GGA-PBE run on Dy-Co-Sn compound DyCoSn (space group Pnma) finished: volume per atom = 20.4 Å^3/atom; vs measured: volume 20.26 Å³/atom (diffraction)
r²SCAN run on niobium tungsten oxide (NbWO4) (space group Cmmm) finished: volume per atom = 11.4 Å^3/atom